Calculated properties

At the DFT (LDA) level, Zr3NbC4 [Pm-3m] shows a density of states within about 0.2 eV of the Fermi energy of 0.234 states/eV per atom.

At the DFT-PBE level, Au2LaSi2 [No. 139] shows a theoretical density of 9.865 g/cm³, a mean nearest-neighbour distance of 2.651 Å, a length of lattice vector a of 4.384 Å, a c lattice constant of 10.32 Å and a ⟨dNN⟩ (Au site, 4-fold coordination) of 2.597 Å. Experimentally, Au2LaSi2 (I4/mmm) has a = 4.337, c = 10.18 Å (ThCr2Si2 type, X-ray powder diffraction).

According to PBE+D3(BJ), Cl8HfTi [No. 3] has a calculated bandgap of 2.35 eV.

According to DFT-PBEsol, GeMgN2 [No. 160] (+1.6% isotropic strain within the (0001) plane) has an out-of-plane strain ε⊥ for the (0001) orientation of -0.623 %.

At the GFN1-xTB (tight binding) level, Ge2Si3Sn [No. 44] (-0.5% isotropic strain within the (001) plane) shows a strain energy of 0.398 meV/atom and a mean in-plane stress (negative in compression) of -0.535 GPa.

According to DFT (LDA), rutile HfO2 [No. 136] has a calculated bandgap of 3.80 eV. As measured, HfO2 (phase not stated) has a band gap of 6.0 eV (gate oxide).

According to DFT (LDA), Mg3Sb2 [P-3m1] (+1.6% uniaxial strain along [0001], other dimensions held) has a strain energy of 1.658 meV/atom and a uniaxial stress (tension positive) of 1.342 GPa.

At the DFT-PBE level, Ni2P3Sr [No. 14] shows a largest local magnetic moment (spin contribution) of 0.000 μ_B.

At the PBE+D3(BJ) level, CaH4MgO4 [No. 12] shows a harmonic mean of the directional hole effective masses of 1.356 mₑ, a Hill shear modulus of 29.75 GPa, a VRH-averaged elastic modulus E of 73.91 GPa and a ν (Hill average) of 0.242.

According to mBJ, MgTe4Zn3 [No. 38] (-0.75% isotropic strain within the (001) plane) has a calculated minimum direct energy gap of 2.388 eV. Measurements on unstrained MgTe4Zn3 (alloy, F-43m) find a band gap of 2.4 eV (UV-vis-NIR transmittance).

According to r2SCAN+rVV10, MgNiO2 [C2/m] (+1.5% biaxial strain in the (001) plane, other dimensions held) has a net magnetization of 0.50 μB per atom.

At the LDA (VWN) level, GeSb [Fm-3m] shows a calculated bandgap of 0.00 eV.

According to DFT-PBEsol, cubic spinel Mn3O4 [Fd-3m] has a net magnetization of 0.41 μB per atom. As measured, Mn3O4 (spinel) has a saturation moment per atom of 0.264 μB (4 K).

At the DFT-r2SCAN level, O3SiZn ilmenite (remark: doubtful: it includes the strain energy of another functional's geometry) shows a heat of formation of -2.40 eV per atom. In the lab, O3SiZn (phase not stated) shows a formation enthalpy of -1260 kJ/mol (298 K).

At the DFT (LDA) level, β-SeSn (-1% [100] uniaxial strain) shows a strain energy of 0.547 meV/atom and a uniaxial stress (tension positive) of -0.691 GPa.

According to r2SCAN+rVV10, graphite (C) [No. 194] (remark: doubtful) has a minimum optical phonon frequency ω_min at the Γ point (imaginary modes negative) of -60.24 1/cm.

According to DFT-PBE, Nd2O2Sb [No. 139] (+2% isotropic strain within the (110) plane) has a c lattice constant of 13.98 Å. In experiments on unstrained Nd2O2Sb (I4/mmm), c = 13.555 Å (single crystal, 293 K, single-crystal X-ray diffraction).

According to DFT (LDA), AlIn2N3 [No. 119] has an atomic volume of 13.4 Å3/atom.

At the PET-MAD-S 1.6 (machine-learned potential) level, As3Ga4P [No. 38] shows an elastic Debye temperature θD of 341.5 K.

At the DFT-r2SCAN level, Zr3TiN4 [Imma] shows a heat of formation of -1.94 eV per atom.

According to MACE-MPA-0 (machine-learned potential), AlGaO3 [No. 8] (-2.4% (100) biaxial strain, out-of-plane dimension fixed) has a strain energy of 15.87 meV/atom and a mean in-plane stress (negative in compression) of -10.87 GPa.

At the DFT-PBE level, Ba2HfO6Pb [No. 123] (remark: doubtful: the gap is so narrow that the bands may be inverted) shows a harmonic mean of the directional hole effective masses of 1.662 mₑ.

At the DFT-PBE level, CoFe [No. 221] shows a net magnetization of 2.22 μB per atom. When it is measured, the saturation moment per atom is 2.5 μB (0 K).

According to PBE+D3(BJ), As2S3 [No. 2] has a harmonic mean of the directional hole effective masses of 1.196 mₑ.

At the r2SCAN+D3(BJ) level, F2HP [No. 19] (+2% (001) biaxial strain, out-of-plane dimension fixed) (remark: doubtful) shows a harmonic mean of the directional hole effective masses of 1.337 mₑ.

According to LAK, MgGe2TiTe5 [P3m1] (+2.25% shear strain between [1-100] and [0001]) has a density of states within about 0.2 eV of the Fermi energy of 0.316 states/eV per atom, a spin polarization around the Fermi energy of 54.12 % and a largest local magnetic moment (spin contribution) of 0.363 μ_B.

At the PET-OMat-S (machine-learned potential) level, CdMgS2 [No. 166] shows an atomic volume of 19.4 Å3/atom.

At the DFT-r2SCAN level, HLuO2 [Pmn21] shows a calculated minimum direct energy gap of 4.973 eV.

At the DFT-PBEsol level, a freestanding sheet of MoO6W (+2.4% in-plane biaxial strain) (remark: doubtful) shows an E_vac − E_CBM of 6.61 eV.

At the LAK level, AlIn2N4Y [No. 82] shows a calculated bandgap of 1.82 eV.

According to DFT-r2SCAN, Mg2Pb [No. 225] has a length of lattice vector a of 6.821 Å, a theoretical density of 5.355 g/cm³, a mean nearest-neighbour distance of 2.953 Å, a smallest first-neighbour distance of lead of 2.953 Å and a maximum first-shell Pb–neighbour separation r_max of 2.953 Å. In the lab, it shows a = 6.836 Å (antifluorite, 298 K) and a density of 5.1 g/cm³ (antifluorite).

At the DFT-r2SCAN level, Ba2O6SnTi [No. 123] (+1% [001] uniaxial strain) shows a strain energy of 0.891 meV/atom and a uniaxial stress (tension positive) of 2.366 GPa.